Computed values

Within DFT-PBEsol, CdSe3Zn2 in P63mc is found to have a volume of 24.2 A^3/atom.
Within DFT-PBEsol, Pb substituting for In (site 1 of 2) in InGaPSb in Pm (1 in 8) (remark: doubtful) is found to have a ΔE_sub of 0.87 eV.
Within HSE06@PBE, a two-dimensional crystal of GeHg2O4 in Fddd (1 layer) is found to have a calculated smallest valence-to-conduction band gap at the same k-point of 4.347 eV.
The point defect Va_{Se}^0 (next to 3 W) in NbSe4W in P-6m2 (24-atom cell) was studied in rVV10 (remark: doubtful), where its DOS within ~0.4 eV of EF equals 0.488 states/eV per atom.
Within RPBE, the point defect Sn_{Ge}^0 in ordered Sn0.5Ge0.5O2 in Cmmm (24-atom cell, from the pure elements) (remark: doubtful: it includes the strain energy of another functional's geometry) is found to have a defect formation energy of 0.49 eV.
Within DFT-PBE, a thin film exposing the (110) face of GaN (about 10 Å thick, with In for the outermost Ga) is found to have an E_vac − E_VBM of 4.54 eV.
Al8AsP3Sb4 in I-4m2 was studied in r2SCAN+D3(BJ), where its CBM effective mass equals 0.24 m_0.
Within DFT-PBE, the (11-20) surface of ordered W0.5Mo0.5N in P3m1 (5.8 Å film) is found to have an E_vac − E_VBM of 3.86 eV.
Within MEAM (force field), the (110) surface of B2 CoFe in Pm-3m (8.0 Å film) is found to have a surface energy per unit area of 2.46 J m-2.
The point defect Bi_{Si} (site 1 of 3) in C2SiTi in P3m1 (11.1% Bi) was studied in DFT-PBEsol, where its lattice parameter a equals 3.214 Å, its unit-cell edge length c equals 16.04 Å, its mean dopant–neighbour distance over the 4 closest atoms equals 2.197 Å and its relative variation of the volume per atom equals 3.100 %.
Within DFT-PBEsol, a neutral O interstitial in rutile NiF2 in P42/mnm (24-atom cell) is found to have a net magnetic moment of the simulation cell (spin only) of 0.000 μB and a largest atomic spin magnetic moment of 1.601 μB.
Within DFT-PBE, a two-dimensional crystal of ordered Zr0.5Ti0.5SeTe (remark: doubtful) is found to have a workfunction of 4.97 eV.
Within DFT-PBE, the point defect Cd_{Zn} in chalcopyrite As2GeZn (1 in 8) is found to have a calculated highest occupied to lowest unoccupied eigenvalue gap of 0.029 eV.
Al2GaP3 in Imm2 was studied in MACE-MPA-0+D3(BJ) (machine-learned potential), where its E_f equals -0.52 eV per atom.
Within PBE+D3(BJ), a two-dimensional crystal of CdI2-type Se2Sn (3 layers) is found to have a mean nearest-neighbour distance of 2.729 Å, an out-of-plane distance between the outermost atoms of 15.23 Å and an average spacing between adjacent layers of 6.021 Å.
The (11-20) surface of CoMoNiSi3 in R3m (3.8 Å film) was studied in DFT-PBE, where its workfunction equals 4.80 eV.
The (100) surface of Mo2W in Fmmm (4.7 Å film) was studied in DFT (r2SCAN), where its workfunction equals 4.01 eV.
A neutral Se-on-Te antisite (site 1 of 2) in a sheet of Hf4SeS3Te4 (36-atom cell) was studied in DFT-PBE (remark: doubtful), where its workfunction equals 4.60 eV.
defect chalcopyrite CdGa2Se4 was studied in DFT (r2SCAN), where its volume equals 26.1 A^3/atom. In experiments on CdGa2Se4 (I-4), the volume is 25.28 Å³/atom (diffraction).
Within DFT (r2SCAN), the (100) surface of ordered Ta0.2Nb0.8Ru in C2/m (19.9 Å film) is found to have a workfunction of 3.96 eV.
Within r2SCAN+D3(BJ), the point defect P_{Se} (next to 3 Hf) in ordered Hf0.5Ti0.5SSe in P3m1 (1 in 8) is found to have a lattice parameter a of 3.582 Å, a unit-cell edge length c of 11.66 Å, a mean dopant–neighbour distance over the 3 closest atoms of 2.542 Å and a relative variation of the volume per atom of -2.476 %.
Within MACE-MPA-0 (machine-learned potential), Mg5O6Zn in P31m is found to have a volume of 12.2 A^3/atom.
Within mBJ, Hf2ZrTiO8 in Pm is found to have a calculated largest energy gap near the Fermi level of 4.054 eV and a calculated highest occupied to lowest unoccupied eigenvalue gap of 4.054 eV.
Within SevenNet-l3i5 (machine-learned potential), ordered Na0.25Li0.75NbO3 in R3 is found to have a G_VRH of 32.35 GPa, a VRH-averaged elastic modulus E of 85.19 GPa, a maximum zone-centre phonon frequency ω_max of the modelled cell of 766.6 cm-1, a ΔH_mix relative to LiNbO3 (R-3) and NaNbO3 (R-3) of 5.150 meV/atom, an isotropic Poisson ratio (VRH) of 0.317 and a longitudinal acoustic velocity (polycrystalline average) of 5.386 km/s.